Computed values

wurtzite cadmium telluride (space group P6_3mc, hexagonal) / DFT-PBE / average volume per atom: 36.2 Å3/atom; vs expt.: CdTe (F-43m): volume 34.01 Å³/atom (diffraction)
indium aluminum nitride InAlN2 (space group R-3m, rhombohedral) / DFT (LDA) / average volume per atom: 10.3 Å3/atom
Li8S3O (space group Pm-3m, cubic) / PET-MAD-S 1.6 (machine-learned potential) / average volume per atom: 13.3 Å3/atom
bromargyrite (silver bromide) / DFT-PBE / average volume per atom: 24.6 Å3/atom; vs expt.: volume 24.07 Å³/atom (diffraction)
SnGeO4 (space group Cmmm, orthorhombic) / DFT (r2SCAN) / average volume per atom: 10.7 Å3/atom
cubic boron phosphide / PBE+D3 / average volume per atom: 11.6 Å3/atom; vs expt.: volume 11.77 Å³/atom (diffraction)
strontium zinc antimonide SrZn2Sb2 (space group P-3m1, trigonal) / DFT-PBE / average volume per atom: 28.0 Å3/atom; vs expt.: volume 27.06 Å³/atom (diffraction)
calcium digermanide (CaGe2) (space group I4/mmm, tetragonal) / PBE+D3(BJ) / average volume per atom: 23.5 Å3/atom
Pb2SnS2Se (space group I4/mmm, tetragonal), (001)-plane biaxial strain: -0.75% / PET-OMat-S (machine-learned potential) / average volume per atom: 27.0 Å3/atom
cadmium zinc sulfide CdZnS2 (space group P-4m2, tetragonal), (001)-plane biaxial strain: -2.4% / DFT-PBEsol / average volume per atom: 21.4 Å3/atom
frankdicksonite (barium fluoride), -1.5% [110] uniaxial strain / DFT-PBE / average volume per atom: 19.8 Å3/atom; vs expt.: unstrained BaF2 (Fm-3m): volume 19.86 Å³/atom (diffraction)
body-centered cubic vanadium / DFT-PBEsol / average volume per atom: 12.9 Å3/atom; vs expt.: volume 13.85 Å³/atom (300 K, diffraction)